Computed values

Calculations on CoGaGe [P4/nmm, No. 129] (+2.4% (001) biaxial strain) with LDA yield a computed band gap of 0.00 eV.
With HSE06+D3(BJ), we obtain for CP$_{2}$OSe$_{2}$ [P2$_{1}$2$_{1}$2$_{1}$, No. 19] a computed band gap of 1.42 eV.
Calculations on Mn$_{2}$SnAl [P4/mmm, No. 123] with HSE06 yield a computed band gap of 0.00 eV.
Calculations on Mg$_{2}$HgZn$_{2}$Te$_{5}$ [I$\bar{4}$m2, No. 119] with AM05 yield a computed band gap of 1.04 eV.
Calculations on CH7N7O4 [Pc] (+3.6% biaxial strain in the (001) plane) with r2SCAN0 yield a computed band gap of 4.96 eV.
Calculations on C$_{10}$H$_{6}$Te$_{2}$ [P$\bar{1}$, No. 2] (-1.2% (001) biaxial strain) with r2SCAN+D4+SOC yield a computed band gap of 2.17 eV.
With PBEsol+DMFT, we obtain for Co$_{4}$Ag$_{3}$ [R$\bar{3}$m, No. 166] (uniaxially strained by +0.75% along [11$\bar{2}$0]) a computed band gap of 0.00 eV.
Calculations on Pd$_{5}$Li [Cmmm, No. 65] with SOGGA yield a computed band gap of 0.00 eV.
Calculations on ZrSeTe [P3m1, No. 156] (-1.2% (0001) biaxial strain) with r2SCAN+rVV10 yield a computed band gap of 0.00 eV.
Calculations on MgHg$_{3}$SeTe$_{3}$ [P3m1, No. 156] with PBEsol yield a computed band gap of 0.00 eV.
Calculations on LaNi$_{3}$PtGa$_{6}$ [Amm2, No. 38] with r2SCAN-L yield a computed band gap of 0.00 eV.
Calculations on Fe$_{3}$PO$_{7}$ [R3m, No. 160] (in the unit cell of Ni$_{3}$PO$_{7}$) with PBEsol+DMFT yield a computed band gap of 4.16 eV.
Calculations on Na$_{2}$YBiO$_{4}$ [P2/m, No. 10] with DD-PBE0 yield a computed band gap of 3.69 eV.
Calculations on RbLiIrCl$_{6}$ [P312, No. 149] (in the unit cell of CsLiIrCl$_{6}$) with PBEsol yield a computed band gap of 0.00 eV.
Calculations on N [P$\bar{1}$, No. 2] (1 GPa) with r2SCAN-L yield a computed band gap of 6.55 eV. When N2 (Pa-3) is measured, the optical gap is 8.5 eV (film, 6 K, VUV absorption).
Calculations on Pu2Pt2Ga [P4/mbm] with LDA (remark: not the ground state) yield a computed band gap of 0.00 eV.
With r²SCAN, we obtain for BaSrZr$_{2}$O$_{6}$ [R3m, No. 160] a computed band gap of 3.80 eV.
Calculations on Au$_{6}$Si$_{2}$O$_{7}$ [C2/m, No. 12] with r²SCAN yield a computed band gap of 0.00 eV.
With r2SCAN+D4, we obtain for C$_{4}$H$_{5}$BrN$_{2}$O [P$\bar{1}$, No. 2] (3 GPa) a computed band gap of 3.75 eV.
With LDA, we obtain for LiICl$_{2}$ [P6$_{3}$/mmc, No. 194] (1 GPa) (remark: doubtful: the gap is so narrow that the bands may be crossed or inverted) a computed band gap of 0.08 eV.
Calculations on Kr [Im$\bar{3}$m, No. 229] (1 GPa) with HISS yield a computed band gap of 9.39 eV. Experimentally, Kr (solid, Fm-3m) at ambient pressure has a band gap of 11.62 eV (4.2 K, exciton absorption series limit).
With HSE06, we obtain for Ga$_{3}$Al$_{5}$PAs$_{7}$ [Pm, No. 6] (uniaxially strained by -0.8% along [001]) a computed band gap of 1.91 eV.
Calculations on Pb$_{3}$SnSe$_{4}$ [I4/mmm, No. 139] with HSE06 yield a computed band gap of 0.19 eV.
With HSE06, we obtain for Ba$_{2}$ZnMoO$_{6}$ [Fm$\bar{3}$m, No. 225] a computed band gap of 3.57 eV.